Calculated properties

r²SCAN run on Cu2Pt3O8 (C2/m) finished: maximum magnetic moment on an individual atom = 0.54 μ_B, Js = 0.16 T, absolute spin polarisation at the Fermi level = 100 %, min(E_non-FM) − EFM = 5 meV per magnetic atom
r²SCAN+rVV10 run on Mn2FeCl7 (P1) finished: maximum magnetic moment on an individual atom = 4.29 μ_B, Js = 0.27 T, min(E_non-FM) − EFM = -152.1 meV per magnetic atom
r²SCAN+U run on CoF6Pd (R-3, no. 148) finished: maximum magnetic moment on an individual atom = 2.64 μ_B, Js = 0.36 T, min(E_non-FM) − EFM = 1 meV per magnetic atom
r²SCAN+U run on Fe9Mg3O24Ti4 (P1, no. 1) finished: maximum magnetic moment on an individual atom = 3.97 μ_B, Js = 0.00 T, min(E_non-FM) − EFM = -29 meV per magnetic atom
r²SCAN+U+rVV10 run on Cl12FeLiW3 (P312, no. 149) finished: maximum magnetic moment on an individual atom = 3.59 μ_B, Js = 0.03 T, min(E_non-FM) − EFM = -126 meV per magnetic atom
r²SCAN run on AlInTm6 (Fm-3m, no. 225) (remark: 4f moments left out; the magnetic order is undecided) finished: maximum magnetic moment on an individual atom = 0.14 μ_B, Js = 0.07 T, absolute spin polarisation at the Fermi level = 11 %, min(E_non-FM) − EFM = 1 meV per magnetic atom
r²SCAN run on Fe2LaPt3 (P6/mmm, no. 191) finished: maximum magnetic moment on an individual atom = 3.24 μ_B, Js = 0.76 T, absolute spin polarisation at the Fermi level = 32 %, min(E_non-FM) − EFM = 57 meV per magnetic atom
r²SCAN+U run on Mn2O6Te (P2, no. 3) finished: maximum magnetic moment on an individual atom = 4.28 μ_B, Js = 0.87 T, min(E_non-FM) − EFM = 2 meV per magnetic atom
HSE run on double perovskite MoO6Sr2V finished: maximum magnetic moment on an individual atom = 1.42 μ_B, Js = 0.00 T, min(E_non-FM) − EFM = -39 meV per magnetic atom
r²SCAN run on CuGe2MnSr (I-4m2, no. 119) (remark: the magnetic order is undecided) finished: maximum magnetic moment on an individual atom = 3.77 μ_B, Js = 0.00 T, absolute spin polarisation at the Fermi level = 0.0 %, min(E_non-FM) − EFM = -2 meV per magnetic atom
r²SCAN run on CuZr2 (P6_3/mmc, no. 194) finished: maximum magnetic moment on an individual atom = 0.57 μ_B, Js = 0.29 T, absolute spin polarisation at the Fermi level = 46 %, min(E_non-FM) − EFM = 9 meV per magnetic atom
GGA-PBE run on Ge3SiU5 (P6_3/mcm, no. 193) finished: maximum magnetic moment on an individual atom = 1.26 μ_B, Js = 0.00 T, absolute spin polarisation at the Fermi level = 0.0 %, min(E_non-FM) − EFM = -16 meV per magnetic atom
r²SCAN+U run on Pb2FeVO6 (P4mm) finished: maximum magnetic moment on an individual atom = 3.76 μ_B, Js = 0.00 T, absolute spin polarisation at the Fermi level = 0.0 %, min(E_non-FM) − EFM = -154 meV per magnetic atom
r²SCAN+U+rVV10 run on MnTcBr6 (R-3) finished: maximum magnetic moment on an individual atom = 4.51 μ_B, Js = 0.11 T, min(E_non-FM) − EFM = -52 meV per magnetic atom
r²SCAN run on LiRhSi4Y4 (P2_1/m, no. 11) finished: maximum magnetic moment on an individual atom = 0.23 μ_B, Js = 0.07 T, absolute spin polarisation at the Fermi level = 7 %, min(E_non-FM) − EFM = 3 meV per magnetic atom
r²SCAN+U run on NaCo2As3O10 (P-1) finished: maximum magnetic moment on an individual atom = 2.62 μ_B, Js = 0.00 T, min(E_non-FM) − EFM = -4 meV per magnetic atom
r²SCAN run on AcO4Pu (R-3m, no. 166) finished: maximum magnetic moment on an individual atom = 2.88 μ_B, Js = 0.40 T, min(E_non-FM) − EFM = 1 meV per magnetic atom
GGA-PBE run on B6GdScV (Pmma, no. 51) finished: maximum magnetic moment on an individual atom = 6.89 μ_B, Js = 0.00 T, absolute spin polarisation at the Fermi level = 0.0 %, min(E_non-FM) − EFM = -5 meV per magnetic atom
r²SCAN+U run on AsCoKO4 (R-3, no. 148) finished: maximum magnetic moment on an individual atom = 2.62 μ_B, Js = 0.00 T, min(E_non-FM) − EFM = -1 meV per magnetic atom [experiment: saturation moment per atom = 0.3143 μB (powder, in a saturating field, 2 K, SQUID magnetisation)]
r²SCAN run on As2Co2FeMn5 (P4_2/mmc, no. 131) finished: maximum magnetic moment on an individual atom = 3.82 μ_B, Js = 0.00 T, absolute spin polarisation at the Fermi level = 0.0 %, min(E_non-FM) − EFM = -89 meV per magnetic atom
r²SCAN+U run on MnPdF6 (P312) finished: maximum magnetic moment on an individual atom = 3.98 μ_B, Js = 0.00 T, min(E_non-FM) − EFM = -20.5 meV per magnetic atom
r²SCAN+U run on CoF6Fe (P-1, no. 2) finished: maximum magnetic moment on an individual atom = 4.05 μ_B, Js = 0.00 T, min(E_non-FM) − EFM = -184 meV per magnetic atom
r²SCAN+U run on CrO6ScV2 (P1, no. 1) finished: maximum magnetic moment on an individual atom = 2.41 μ_B, Js = 0.00 T, min(E_non-FM) − EFM = -15 meV per magnetic atom
r²SCAN+rVV10 run on Dy3CdC (Pm-3m) (remark: 4f moments left out) finished: maximum magnetic moment on an individual atom = 0.20 μ_B, Js = 0.10 T, absolute spin polarisation at the Fermi level = 75 %, min(E_non-FM) − EFM = 54 meV per magnetic atom
r²SCAN+U run on F12Mn3Na2 (Cmm2, no. 35) (remark: the magnetic order is undecided) finished: maximum magnetic moment on an individual atom = 4.09 μ_B, Js = 0.58 T, min(E_non-FM) − EFM = 0.0 meV per magnetic atom
GGA-PBE run on GdRu3Si2 (P6/mmm, no. 191) finished: maximum magnetic moment on an individual atom = 7.00 μ_B, Js = 0.76 T, absolute spin polarisation at the Fermi level = 22 %, min(E_non-FM) − EFM = 9 meV per magnetic atom
r²SCAN+U run on BaF5Ni (Immm, no. 71) finished: maximum magnetic moment on an individual atom = 0.91 μ_B, Js = 0.00 T, min(E_non-FM) − EFM = -53 meV per magnetic atom
r²SCAN run on CsCo2S2 (I4/mmm) (remark: the magnetic order is undecided) finished: maximum magnetic moment on an individual atom = 2.22 μ_B, Js = 0.00 T, absolute spin polarisation at the Fermi level = 0.0 %, min(E_non-FM) − EFM = 0.0 meV per magnetic atom
r²SCAN+U run on NaTl3VCl6 (R-3m) (remark: the magnetic order is undecided) finished: maximum magnetic moment on an individual atom = 2.50 μ_B, Js = 0.00 T, min(E_non-FM) − EFM = 0.0 meV per magnetic atom
r²SCAN run on BaCu4LaO8 (Immm, no. 71) (remark: the magnetic order is undecided) finished: maximum magnetic moment on an individual atom = 0.17 μ_B, Js = 0.06 T, absolute spin polarisation at the Fermi level = 98 %, min(E_non-FM) − EFM = 1 meV per magnetic atom
r²SCAN run on EuMg(CO3)2 (R-3c) (remark: the magnetic order is undecided) finished: maximum magnetic moment on an individual atom = 6.79 μ_B, Js = 0.71 T, min(E_non-FM) − EFM = 0.0 meV per magnetic atom
r²SCAN run on Cu2CrO4 (I41/amd) finished: maximum magnetic moment on an individual atom = 1.06 μ_B, Js = 0.00 T, absolute spin polarisation at the Fermi level = 100 %